First-principles data

BaB$_{12}$Si (P4/mmm)
functional: GGA-PBEsol
volume: 10.5 Å³ per atom

HfSnO$_4$ (Pmma), biaxially strained by -4.5% in the (100) plane
functional: r2SCAN meta-GGA
calculated VBM–CBM gap: 3.83 eV

Ni$_8$CN (Fm-3m)
functional: MACE-MPA-0 (machine-learned potential)
lowest Γ-point phonon frequency excluding acoustic modes (imaginary reported as negative): 54.38 cm^-1

MnBi$_2$Te$_4$, free-standing 2D crystal
functional: GGA-PBEsol
valence band maximum below the vacuum level: 4.71 eV

HfTi2TaSi4 (Pmmm)
functional: GGA-PBE
remark: without LO-TO splitting
maximum zone-center phonon frequency (no LO-TO splitting): 369 cm^-1

PbZnSnSe$_4$ (I-4), uniaxial strain ε = +1% along [001]
functional: HSE06@PBE
calculated VBM–CBM gap: 1.18 eV

hexagonal-diamond germanium (P6$_3$/mmc), uniaxial strain ε = -2.25% along [11-20]
functional: GFN1-xTB (tight binding)
remark: without LO-TO splitting
maximum zone-center phonon frequency (no LO-TO splitting): 241 cm^-1
measured: unstrained Ge (4-layer polytype, P63/mmc): highest zone-centre phonon = 299 cm⁻¹ (powder, Raman)

Nb$_2$Mo$_2$CO$_3$ (P3m1), fixed Nb$_2$Mo$_2$CN$_3$ cell
functional: GGA-PBEsol
average nearest-neighbor distance: 2.172 Å
average distance from the O site to its 6 nearest neighbors: 2.208 Å

Ni$_4$O$_5$ (Cmcm)
functional: GGA-PBEsol
DOS near E$_F$ (about ±0.4 eV): 0.745 states/eV per atom
spin polarization near the Fermi level: -2.06 %
maximum spin magnetic moment on a single atom: 0.503 Bohr magnetons

Cs$_6$NiCdO$_2$ (P-6m2), biaxially strained by -1.5% in the (10-10) plane
functional: r2SCAN meta-GGA
maximum spin magnetic moment on a single atom: 1.021 Bohr magnetons

Mg$_3$S$_2$Te (P3m1)
functional: PET-OMAD-S (machine-learned potential)
remark: without LO-TO splitting
maximum zone-center phonon frequency (no LO-TO splitting): 366 cm^-1

Pb$_2$Zn$_2$S$_3$Se (P3m1)
functional: BLYP
volume: 29.7 Å³ per atom

CuAu-I-type Ga$_2$AsSb, Pm chemical order, 67% hetero-pairs
functional: GGA-PBE
energy relative to the R3m ordering: -3.263 meV atom⁻¹

PHF$_2$ (P2$_1$2$_1$2$_1$)
functional: rev-vdW-DF2
calculated direct band gap: 3.385 eV

TiCu2Al (P4mm)
functional: GGA-PBE
volume: 13.9 Å³ per atom
measured: TiCu2Al (Fm-3m): volume = 13.66 Å³/atom (diffraction)

TaVO$_5$ (Pm), fixed TaNbO$_5$ cell
functional: HSE06 hybrid DFT
calculated VBM–CBM gap: 1.56 eV